Experimentally, Mo (Im-3m) has a band gap of 0 eV (a metal, no gap). r2SCAN gives Mo (space group Im-3m) a calculated band gap of 0.0 eV.